r2SCAN+rVV10 predicts that rhombohedral Li$_2$ZrTeO$_6$ in No. 146 has a V/N of 10.6 Å³ per atom. As measured, it has a volume of 10.69 Å³/atom (diffraction). r2SCAN gives trigonal K$_2$Pb$_2$Ge$_2$O$_7$ in No. 147 a V/N of 17.6 Å³ per atom. r2SCAN predicts that tetragonal CaCdO$_2$ in No. 123 has a V/N of 13.4 Å³ per atom. r2SCAN+rVV10 gives Ag2CdSiTeS3 in Cm a V/N of 23.7 Å³ per atom. r2SCAN+rVV10 predicts that orthorhombic LiSr$_3$Sn in No. 63 has a V/N of 37.2 Å³ per atom. r2SCAN predicts that trigonal PdAuTe$_4$ in No. 164 has a V/N of 25.4 Å³ per atom. r2SCAN predicts that Cu3AsSe2S2 in C2 has a V/N of 19.7 Å³ per atom. r2SCAN+rVV10 predicts that orthorhombic Ca$_2$PbO$_4$ (calcium plumbate) in No. 55 has a V/N of 13.7 Å³ per atom. In the lab, Ca2PbO4 (Pbam) shows a volume of 13.73 Å³/atom (diffraction). r2SCAN gives tetragonal YZr$_2$Ru$_3$ in No. 123 a V/N of 18.1 Å³ per atom. PBE0 gives orthorhombic ordered Ba$_{0.75}$Ca$_{0.25}$O in No. 38 a V/N of 20.0 Å³ per atom. vdW-DF-cx predicts that tetragonal Zr$_2$Zn in No. 139 has a V/N of 19.8 Å³ per atom. LDA gives trigonal NaCu$_2$Te$_2$ in No. 164 a V/N of 21.9 Å³ per atom. r2SCAN+rVV10 predicts that monoclinic ScB$_3$O$_6$ in No. 5 has a V/N of 11.2 Å³ per atom. r2SCAN+U predicts that monoclinic Fe$_2$P$_2$O$_7$ (ferrous pyrophosphate) in No. 14 has a V/N of 11.1 Å³ per atom. When Fe2P2O7 (P21/c) is measured, the volume is 10.37 Å³/atom (296 K, diffraction). HSE06+D3 predicts that tetragonal ErAgS$_2$ in No. 109 has a V/N of 20.5 Å³ per atom. r2SCAN gives δ-aluminum oxyhydroxide in No. 31 a V/N of 7.0 Å³ per atom. In the lab, it shows a volume of 7.05 Å³/atom (diffraction).